Simulation summary

formula & space group & theory & remark & theoretical band gap [eV] & observed \\
\hline
L12 YbPd3 & - & r²SCAN & - & 0.00 & - \\
wolframite-type MgMoO4 & P2/c & r²SCAN & - & 2.89 & MgMoO4 (C2/m): band gap = 4.97 eV (single crystal, optical absorption edge) \\
Tl2S & P31m, trigonal & vdW-DF-cx & - & 0.91 & Tl2S (R-3): band gap = 1.0 eV (approximate) \\
monoclinic Sm2O3 & - & HSE06 & 4f levels left out & 5.26 & Sm2O3 (B-form, C2/m): optical gap = 5.04 eV (film, 298 K, UV absorption edge) \\
Ag2HgGeTe4 & I-4, tetragonal & HSE06 & - & 0.55 & - \\
TiMoNi6 & Pmm2, orthorhombic & r²SCAN & - & 0.00 & - \\
Ba8Ga8O19 & C2/m, monoclinic & HSE06 & - & 2.52 & - \\
KCrO2 & P63/mmc, hexagonal & r2SCAN+U & - & 3.37 & - \\
4H-ZnS & - & G0W0 with spin-orbit coupling & - & 3.70 & band gap = 3.85 eV (4H) \\
HfPd15Sn4 & P4/mmm, tetragonal & r2SCAN+rVV10 & - & 0.00 & - \\
RbLa2CuS4 & Cmcm, orthorhombic & an optimally tuned hybrid with spin-orbit coupling & - & 2.69 & - \\
Sc4SbS2 & Cmcm, orthorhombic & r2SCAN+rVV10 & - & 0.00 & - \\
Hg2ZnS3 & Imm2, orthorhombic & HSE06 & - & 1.14 & - \\
Sm2Si2O7 & P21/c, monoclinic & r²SCAN & 4f levels left out & 5.35 & - \\
Cs2ReCl6 & Fm-3m, cubic & HSE06 & - & 2.96 & - \\
boron subarsenide (B6As) & - & HSE06 & - & 3.40 & band gap = 3.2 eV \\
Y2ZrO5 & Pnma, orthorhombic & HSEsol & - & 4.65 & - \\
Sn2O3 & R-3 & HSE06 & - & 3.21 & - \\
BaBe2P2 & I4/mmm, tetragonal & r2SCAN+rVV10 & - & 0.44 & - \\
Cd3Te2S & P3m1, trigonal & HSE06 & - & 0.98 & - \\
Os2Ge3 & P-4c2, tetragonal & DD-RSH-CAM with spin-orbit coupling & - & 1.01 & - \\
ordered GeSe0.5S0.5 & Pmc21, orthorhombic & HSE06 & - & 1.55 & GeSe0.5S0.5 (alloy, Pnma): band gap = 1.28 eV (optical absorption) \\
Al2V4O9 & P-3c1 & HSE06 & - & 2.18 & - \\
1T-WS2 & - & vdW-DF3-opt2 & - & 0.00 & WS2 (2H, P63/mmc): band gap = 1.35 eV \\
1T-PtS2 & - & QSGW & - & 1.21 & band gap = 0.95 eV (layer-type structure) \\
BiScO3 & C2/c & HSE06 & - & 3.84 & - \\
MgBe2Se3 & Cmc21, orthorhombic & an optimally tuned hybrid with spin-orbit coupling & - & 5.09 & - \\
InAsSe & P21/m, monoclinic & r2SCAN+rVV10 & - & 0.00 & - \\
YAgS2 & R3m, rhombohedral & HSE06+D3 & - & 2.54 & - \\
CdCN2 & R-3m, rhombohedral & r²SCAN & - & 2.78 & - \\
AgMg2AlSe4 & I-42m, tetragonal & evGW0 & - & 3.63 & - \\
alpha-Y2Si2O7 & P-1, triclinic & HSE06 & - & 6.54 & - \\